- Mg2AuN (R3m): r2SCAN+rVV10 density of states within about 0.2 eV of the Fermi energy 0.147 states/eV per atom
- CrSn4 (Im-3m): LAK density of states within about 0.2 eV of the Fermi energy 0.460 states/eV per atom, DOS spin polarization near EF 45.04 %, largest atomic spin magnetic moment 3.226 μB
- Sc3Au2Cu (P4/mmm): r2SCAN meta-GGA density of states within about 0.2 eV of the Fermi energy 0.638 states/eV per atom, isotropically averaged Drude plasma energy 5.249 eV, intraband plasma frequency ωp (E ∥ ab) 5.544 eV, free-carrier plasma energy in the c direction 4.603 eV, product of resistivity and electron mean free path, averaged over directions 10.61 10⁻¹⁶ Ω m², ρλ perpendicular to the c-axis 9.371 10⁻¹⁶ Ω m²
- TiMo2S5Se (P3m1): HSE06+D3(BJ) density of states within about 0.2 eV of the Fermi energy 0.110 states/eV per atom
- Mg3Pt3Ge (R-3m): AM05 density of states within about 0.2 eV of the Fermi energy 0.397 states/eV per atom
- MgScRh4 (F-43m), on the lattice of MgLaRh4: TM density of states within about 0.2 eV of the Fermi energy 0.856 states/eV per atom
- CaPdCuP2 (I-4m2): SG4 density of states within about 0.2 eV of the Fermi energy 0.211 states/eV per atom
- hcp Rh, external pressure of 4 GPa: MN15-L density of states within about 0.2 eV of the Fermi energy 1.611 states/eV per atom
- MgAg2Sn (P4/mmm): rSCAN density of states within about 0.2 eV of the Fermi energy 0.302 states/eV per atom
- Bi3Sb2Te (P-3m1): GGA-PBEsol density of states within about 0.2 eV of the Fermi energy 0.590 states/eV per atom
- CaNiAlSi2 (I-4m2): r2SCAN meta-GGA density of states within about 0.2 eV of the Fermi energy 0.236 states/eV per atom
- Ta5V (Cmmm), +2.25% (010) biaxial strain: MS-PBEl density of states within about 0.2 eV of the Fermi energy 1.494 states/eV per atom
- Ga4NAs3 (Amm2), in the unit cell of Al4NAs3: r2SCAN meta-GGA density of states within about 0.2 eV of the Fermi energy 0.097 states/eV per atom
- MoCo (P4/mmm), +2% (001) biaxial strain: DFT-LDA density of states within about 0.2 eV of the Fermi energy 0.751 states/eV per atom, average Fermi velocity 4.565 10⁵ m/s, strain energy 14.99 meV atom⁻¹, average in-plane normal stress (+ tensile, − compressive) 9.495 GPa
- Ti5Nb (P-62m): r2SCAN meta-GGA density of states within about 0.2 eV of the Fermi energy 1.363 states/eV per atom
- MgRh2Ga (Fm-3m): DFT-LDA density of states within about 0.2 eV of the Fermi energy 0.285 states/eV per atom, average Fermi velocity 7.858 10⁵ m/s
- IrAlCu2 (P4mm): HSE06 hybrid DFT density of states within about 0.2 eV of the Fermi energy 0.231 states/eV per atom, average Fermi velocity 7.897 10⁵ m/s
- Ga3Al2N4Sb (R3m): GGA-PBEsol (remark: doubtful) density of states within about 0.2 eV of the Fermi energy 0.139 states/eV per atom
- NiWTe (P3m1): HSE06 hybrid DFT density of states within about 0.2 eV of the Fermi energy 0.447 states/eV per atom, average Fermi velocity 3.314 10⁵ m/s
- L21 NbCo2Al: PBEsol+SOC density of states within about 0.2 eV of the Fermi energy 0.356 states/eV per atom, largest atomic spin magnetic moment 1.004 μB, largest single-atom μ_orb (magnitude) 0.036 μB; vs experiment: ordered moment 0.67 μB (for Co)
- PtSi (Cmcm): LAK density of states within about 0.2 eV of the Fermi energy 0.253 states/eV per atom, average Fermi velocity 5.580 10⁵ m/s
- LaCuAs (P-6m2): HISS+SOC density of states within about 0.2 eV of the Fermi energy 0.586 states/eV per atom, average Fermi velocity 3.922 10⁵ m/s
- Ta2WC2Si (I4mm): MS0 density of states within about 0.2 eV of the Fermi energy 0.401 states/eV per atom
- Pb2TiNbO6 (P4/mmm): AM05 density of states within about 0.2 eV of the Fermi energy 0.245 states/eV per atom
- Ca3Zn (Pm-3m): DFT-LDA density of states within about 0.2 eV of the Fermi energy 1.328 states/eV per atom
- ZrAgAl (P-6m2): DFT-LDA density of states within about 0.2 eV of the Fermi energy 0.723 states/eV per atom, average Fermi velocity 3.500 10⁵ m/s
- ordered InP0.2Sb0.8 (R3m), -1.5% (0001) biaxial strain: HSE06 hybrid DFT density of states within about 0.2 eV of the Fermi energy 0.028 states/eV per atom, strain energy 4.759 meV atom⁻¹, average in-plane normal stress (+ tensile, − compressive) -1.563 GPa
- NbCu2 (I4/mmm): r2SCAN meta-GGA density of states within about 0.2 eV of the Fermi energy 0.764 states/eV per atom
- Sr2PtZnN (P4/mmm): GGA-PBEsol density of states within about 0.2 eV of the Fermi energy 0.638 states/eV per atom, G_Hill 32.73 GPa, VRH Young's modulus 84.35 GPa, C11 102.3 GPa, C12 14.13 GPa, C13 46.05 GPa
- ZnCuSi (F-43m), in the unit cell of AuCuSi: DFT-LDA density of states within about 0.2 eV of the Fermi energy 0.306 states/eV per atom, average Fermi velocity 10.53 10⁵ m/s
- VPbO2 (R-3m), uniaxially strained by +3% along [1-100], zero transverse strain: MS-B86bl density of states within about 0.2 eV of the Fermi energy 0.473 states/eV per atom, average Fermi velocity 3.348 10⁵ m/s, DOS spin polarization near EF 84.49 %, largest atomic spin magnetic moment 1.772 μB
- W2Ru3Ir3 (Amm2): GGA-PBEsol density of states within about 0.2 eV of the Fermi energy 0.524 states/eV per atom, G_Hill 224.8 GPa, VRH Young's modulus 560.3 GPa, Hill-averaged Poisson ratio 0.246, longitudinal acoustic velocity (polycrystalline average) 6.018 km/s, polycrystalline transverse sound velocity 3.493 km/s